Simulation summary

DFT-r2SCAN run on Sc2TiRu3Si3 (Cm, No. 8) finished: a = 6.808 Å, b lattice parameter = 11.70 Å, length of lattice vector c = 3.365 Å
DFT-r2SCAN run on SrNiSiN (P4/nmm, No. 129), O_N, 1 out of 8 finished: a = 3.779 Å, length of lattice vector c = 8.640 Å, d_avg (doped site to nearest atom) = 1.708 Å, volume change per atom = -0.429 %
r²SCAN+D3(BJ) run on InSb5Te9 (P1, No. 1) finished: a = 4.278 Å, b lattice parameter = 10.60 Å, length of lattice vector c = 11.28 Å
r²SCAN+D3(BJ) run on WMo3Se6Te2 (Pmm2, No. 25), Sb_Te, 1 out of 4 finished: a = 3.337 Å, b lattice parameter = 13.45 Å, length of lattice vector c = 5.806 Å, ⟨d⟩ from the doped site to its 3 NNs = 2.770 Å, volume change per atom = -0.211 %
DFT-r2SCAN run on Sc6WSb2 (P31m, No. 157), Mg_Sc (11-fold site), 1 out of 18 finished: a = 7.584 Å, length of lattice vector c = 4.146 Å, ⟨d⟩ from the doped site to its 11 NNs = 3.254 Å, volume change per atom = 0.207 %
DFT-PBEsol run on MgTaRh2 (P4/mmm), W substituting for Ta, 1 in 8 finished: a = 3.004 Å, length of lattice vector c = 6.724 Å, ⟨d⟩ from the doped site to its 8 NNs = 2.749 Å, volume change per atom = -1.038 %
DFT-r2SCAN run on BaSrZnWO6 (F-43m, No. 216) finished: a = 8.039 Å
DFT-r2SCAN run on Na3CrH6 (R-3, No. 148), Zn_Cr, 1 out of 7 finished: a = 5.422 Å, length of lattice vector c = 13.18 Å, ⟨d⟩ from the doped site to its 6 NNs = 1.753 Å, volume change per atom = 0.270 %
DFT-r2SCAN run on Rh15IrPt20 (Cm, No. 8) finished: a = 11.65 Å, b lattice parameter = 11.60 Å, length of lattice vector c = 8.699 Å
DFT-r2SCAN run on MgCd5Te6 (R3, No. 146), In_Cd (site 1 of 3), 1 out of 10 finished: a = 8.049 Å, length of lattice vector c = 22.81 Å, ⟨d⟩ from the doped site to its 4 NNs = 2.975 Å, volume change per atom = 1.482 %
DFT-PBEsol run on Ir3Co4 (R3m, No. 160) finished: a = 2.623 Å, length of lattice vector c = 43.23 Å, mass density = 15.71 g/cm3, mean nearest-neighbour distance = 2.508 Å, minimum distance between any two atoms = 2.436 Å
DFT-r2SCAN run on BaPd3Ga4 (P4/mmm, No. 123), Au_Pd (8-fold site), 16.7% Au doping (remark: doubtful: the k-mesh, or the interpolation on it, may be too coarse) finished: a = 4.402 Å, length of lattice vector c = 8.384 Å
DFT-r2SCAN run on In7AlSb8 (P1), Pb substituting for In (site 7 of 7), 1 in 14 finished: a = 4.658 Å, b lattice parameter = 10.29 Å, length of lattice vector c = 12.21 Å, ⟨d⟩ from the doped site to its 4 NNs = 2.975 Å, volume change per atom = 1.618 %
DFT-r2SCAN run on HfNb2TiO8 (Pm, No. 6), F_O (site 1 of 8), 1 out of 16 finished: a = 6.396 Å, b lattice parameter = 4.046 Å, length of lattice vector c = 8.762 Å, ⟨d⟩ from the doped site to its 3 NNs = 2.144 Å, volume change per atom = 3.334 %
DFT-r2SCAN run on Ta4NbW11Ge4Si28 (I4mm) finished: a = 9.171 Å, length of lattice vector c = 15.91 Å
DFT-r2SCAN run on HfPt8 (I4/mmm, No. 139) finished: a = 8.431 Å, length of lattice vector c = 3.962 Å [experiment: a = 8.4, c = 3.955 Å (polycrystal, X-ray diffraction at room temperature)]
DFT-r2SCAN run on Pt8PdAl2 (P-1, No. 2) finished: a = 3.918 Å, b lattice parameter = 6.265 Å, length of lattice vector c = 7.272 Å
DFT-r2SCAN run on CdZn3S2Se2 (Cm), Cu substituting for Cd, 1 in 4 finished: a = 13.18 Å, b lattice parameter = 3.949 Å, length of lattice vector c = 6.855 Å, ⟨d⟩ from the doped site to its 4 NNs = 2.330 Å, volume change per atom = -2.339 %
DFT-r2SCAN run on V3C2Si (P63/mmc) finished: a = 2.921 Å, length of lattice vector c = 16.96 Å
DFT-r2SCAN run on Pd4NiCu3 (P4/mmm, No. 123) finished: a = 4.156 Å, length of lattice vector c = 6.096 Å
DFT-r2SCAN run on Cd2HgZnSe4 (Amm2, No. 38), Sb_Cd, 1 out of 8 finished: a = 4.228 Å, b lattice parameter = 8.559 Å, length of lattice vector c = 12.33 Å, ⟨d⟩ from the doped site to its 4 NNs = 2.790 Å, volume change per atom = 1.753 %
DFT-r2SCAN run on CsCl-type cobalt monosilicide, Au_Co, 1 out of 16 finished: a = 2.794 Å, ⟨d⟩ from the doped site to its 8 NNs = 2.529 Å, volume change per atom = 3.302 %
DFT-r2SCAN run on NiSiP2 (P-4m2) finished: a = 3.480 Å, length of lattice vector c = 5.514 Å
DFT-r2SCAN run on Nb2MnIn (P4/mmm) finished: a = 2.955 Å, length of lattice vector c = 7.782 Å, mass density = 8.687 g/cm3, mean nearest-neighbour distance = 2.696 Å, mean nearest-neighbour (NN) distance of niobium for a coordination number of 4 = 2.610 Å
DFT-PBEsol run on CmPd3 (Pm-3m, No. 221) (remark: not the ground state) finished: a = 4.089 Å, mass density = 13.76 g/cm3, mean nearest-neighbour distance = 2.891 Å, minimum distance between any two atoms = 2.891 Å
r²SCAN+rVV10 run on Cd2SeTe (P4/nmm, No. 129) finished: a = 4.156 Å, length of lattice vector c = 11.75 Å
DFT-r2SCAN run on TaNb2Ge2 (P4/mbm, No. 127) finished: a = 6.835 Å, length of lattice vector c = 3.555 Å, mass density = 10.24 g/cm3, mean nearest-neighbour distance = 2.608 Å, mean nearest-neighbour (NN) distance of niobium for a coordination number of 6 = 2.694 Å
DFT-r2SCAN run on Zr2GaC (R3m, No. 160) finished: a = 3.317 Å, length of lattice vector c = 21.46 Å
DFT-r2SCAN run on Y4Zn3Ga (R-3m, No. 166) finished: a = 5.041 Å, length of lattice vector c = 24.74 Å
DFT-r2SCAN run on MoPd4 (R-3m, No. 166) finished: a = 2.762 Å, length of lattice vector c = 33.99 Å, mass density = 11.57 g/cm3, mean nearest-neighbour distance = 2.740 Å, minimum distance between any two atoms = 2.726 Å
DFT-r2SCAN run on TiRhPtAu (I-4m2, No. 119), Li_Au, 1 out of 8 finished: a = 4.005 Å, length of lattice vector c = 7.538 Å, ⟨d⟩ from the doped site to its 12 NNs = 2.723 Å, volume change per atom = -0.945 %
DFT-r2SCAN run on BeZn7Te8 (Amm2), Sb substituting for Te (site 3 of 4), 6.25% Sb finished: a = 8.506 Å, b lattice parameter = 8.552 Å, length of lattice vector c = 12.19 Å, ⟨d⟩ from the doped site to its 4 NNs = 2.560 Å, volume change per atom = -0.262 %